formula, space group, system, observed, theory, remark, result
CsCl-type MnHg, Pm-3m, "neutral Mn-on-Hg antisite defect (Mn_Hg), simulation box of 32 atoms", -, DFT (PBE), -, density of states N(E) averaged over approximately EF ± 0.4 eV 0.685 states/eV per atom; electron spin polarization in an energy window around EF -8.16 %; total spin moment per cell 3.646 μB; largest local magnetic moment (spin contribution) 3.837 μB
WMoSSe₃, P3m1, "neutral Mo-on-W antisite defect (Mo_W), simulation box of 24 atoms", -, PBE+D3(BJ), -, mean radial displacement of the defect's first coordination shell (positive outward) -0.004 angstrom; largest displacement of a host atom 0.006 angstrom
AgTa2Sb3, P-4m2, "Mg substituting for Ag, 1 in 4", -, DFT (PBE), -, density of states N(E) averaged over approximately EF ± 0.4 eV 0.481 states/eV per atom
beta-gallium mononitride, -, "(110)-oriented surface, 8.0-Å-thick slab", -, r²SCAN+SOC, doubtful: it includes the strain energy of another functional's geometry, surface formation energy 2.03 J/m²
Cs2YAgF6, Fm-3m, "(110) surface, 6.6 Å film", -, r2SCAN meta-GGA, -, mean nearest-neighbour distance 2.337 angstrom; z_max − z_min of the slab's atomic positions 5.665 angstrom; minimum distance between any two atoms 2.094 angstrom
InGa2P3, Cmc21, -, -, DFT (PBE), -, density 4.263 g cm⁻³; mean nearest-neighbour distance 2.415 angstrom; lattice constant a 11.96 angstrom; lattice parameter b 6.907 angstrom; c 6.550 angstrom; mean bond length at the Ga site for 4-fold coordination 2.389 angstrom
ScNbCo₂Sb₂, R3m, "(11-20)-oriented surface, 4.2-Å-thick slab", -, DFT-LDA, -, surface formation energy 1.94 J/m²
MgCd₂Zn₃O₆, P31m, "(10-10)-oriented surface, 5.1-Å-thick slab", -, r2SCAN meta-GGA, -, ionization potential (IP) 5.82 eV
ordered Hf₀.₅Zr₀.₅N, C2/m, "(010)-oriented surface, 8.0-Å-thick slab", -, DFT (PBE), -, density of states N(E) averaged over approximately EF ± 0.2 eV 0.554 states/eV per atom
TiTaGe₂Si₂, C2, "(100)-oriented surface, 6.4-Å-thick slab", -, rev-vdW-DF2, -, work function Φ 4.49 eV
KFeSe₂, C2, "neutral Fe vacancy (V_Fe), simulation box of 32 atoms", -, r2SCAN meta-GGA, -, calculated widest gap in the density of states around EF 0.263 eV; calculated highest occupied to lowest unoccupied eigenvalue gap 0.258 eV
Cu₃AgIn₄S₈, C2, -, -, SevenNet-0+D3(BJ) (machine-learned potential), -, aggregate shear-wave velocity VS 1.704 km/s; ΘD (elastic) 205.9 K
MoTiC₂, P-6m2, "(11-20)-oriented surface, 3.6-Å-thick slab", -, RPBE, -, work function Φ 3.60 eV
Si4Ge3C, P-43m, "neutral C-on-Ge antisite, 32-atom cell", -, SCAN, -, density of states N(E) averaged over approximately EF ± 0.4 eV 0.077 states/eV per atom
chalcopyrite magnesium silicon nitride, I-42d, "neutral Mg-on-Si antisite defect (Mg_Si), simulation box of 32 atoms", -, r2SCAN meta-GGA, -, total spin moment per cell 2 μB; largest local magnetic moment (spin contribution) 0.262 μB
InAl2BP4, P3m1, "(11-20) surface, 9.4 Å film", -, MS2, -, ionization potential (IP) 5.17 eV
AgBiO₂, C2/m, "(010)-oriented surface, 8.8-Å-thick slab", -, DFT-LDA, -, calculated Eg^dir 1.108 eV
Ti₅AlSiC₃, R3m, "neutral Al-on-Si antisite defect (Al_Si), 40-atom supercell, referenced to the pure elements", -, DFT-LDA, doubtful: it includes the strain energy of another functional's geometry, formation energy 0.41 eV
TiMoN, I41md, "Bi substituting for Mo, 25% Bi", -, r2SCAN meta-GGA, -, density of states N(E) averaged over approximately EF ± 0.4 eV 0.604 states/eV per atom
NiCuAl3, P3m1, "Ge substituting for Al (next to 6 Al, 2 Cu and 3 Ni), 1 in 18", -, DFT (PBE), -, lattice constant a 4.115 angstrom; c 4.913 angstrom; average nearest-neighbor distance at the 11-coordinate dopant site 2.698 angstrom; ΔV/V (per-atom volumes) 0.088 %
"cobalt(II,III) sulfide (Co₃S₄)", Fd-3m, -, volume 14.91 Å³/atom (diffraction), SevenNet-0 (machine-learned potential), -, V/N 14.4 Å³ per atom
ordered Si₀.₅Ge₀.₅, Pnma, "(100)-oriented surface, 13.1 Å layer with hydrogen surface passivation", -, DFT (PBE), -, nucleus-to-nucleus film thickness excluding hydrogen atoms 10.56 angstrom; shortest distance between non-H atoms 2.374 angstrom
Ta3WMo2, Amm2, "(010) surface, 6.4 Å film", -, r2SCAN meta-GGA, -, work function Φ 3.91 eV
HfZrTi₄N₆, C2/m, -, -, DFT (PBEsol), -, V/N 10.1 Å³ per atom